Computed values

## orthorhombic Ge1 Sc3 Te2 (Immm)
N12 results
DOS near EF (about ±0.2 eV): 0.396 states/eV per atom

## 2H-MoTe2 (P63/mmc), -1% uniaxial strain along [0001]
LDA results
mean atomic volume: 23.5 A^3/atom
observed: unstrained MoTe2 (P63/mmc): volume 24.96 Å³/atom (diffraction)

## MgAs2 (I4122)
PBEsol results
orientationally averaged effective hole mass (harmonic average): 0.243 m_e
polycrystalline shear modulus in the Voigt-Reuss-Hill approximation: 16.30 GPa
E_Hill: 43.20 GPa
elastic tensor component C11: 46.33 GPa
elastic tensor component C12: 37.25 GPa

## HfZrVN3 (P63mc)
HSE06 results
DOS near EF (about ±0.4 eV): 0.189 states/eV per atom

## cubic Ag1 Cu1 Sc1 Sn1 (F-43m)
LDA results
DOS near EF (about ±0.2 eV): 0.348 states/eV per atom
mean Fermi speed: 7.202 10⁵ m/s

## orthorhombic Hg1 S1 Te1 Zn1 (I212121)
DD-r2SCANH results
theoretical energy gap: 1.26 eV

## orthorhombic Rh2 Ta1 (Cmmm), +1.6% biaxial strain in the (001) plane
PET-OMAD-S (machine-learned potential) results
energy difference ΔE with respect to the unstrained lattice: 8.504 meV atom⁻¹
average in-plane normal stress (+ tensile, − compressive): 5.574 GPa

## Li5VO5 (C2/m)
PET-OMAD-S+D3(BJ) (machine-learned potential) results
remark: without LO-TO splitting
highest phonon wavenumber at q = 0 (without LO–TO splitting): 704 cm⁻¹

## Al2NP (R3m), -3% biaxial strain in the (0001) plane
HSE06 results
mean atomic volume: 14.3 A^3/atom

## RuCoNiAl3 (P4mm)
r2SCAN results
lowest q = 0 optical phonon frequency ν_opt (minus sign if imaginary): 143.7 cm⁻¹

## Cu2InAlS4 (I-42m)
r2SCAN results
remark: without LO-TO splitting
highest phonon wavenumber at q = 0 (without LO–TO splitting): 452 cm⁻¹

## Ca2PI (P-3m1)
PET-OMat-S (machine-learned potential) results
formation energy per atom: -1.38 eV per atom

## trigonal Ag2 Ca1 Se1 Te1 (P3m1)
LDA results
theoretical energy gap: 0.21 eV

## rhombohedral Ag1 Au2 In6 Ni3 (R-3)
PBEsol results
lowest q = 0 optical phonon frequency ν_opt (minus sign if imaginary): 57.42 cm⁻¹

## CaCo2O6 (P-31m)
MACE-MPA-0 (machine-learned potential) results
remark: doubtful: it relaxed to a cell whose proportions differ from the given one's by over 8%
mean atomic volume: 11.4 A^3/atom

## Al2PAs (R3m), on the lattice of Ga2PAs
M06-HF results
theoretical energy gap: 6.03 eV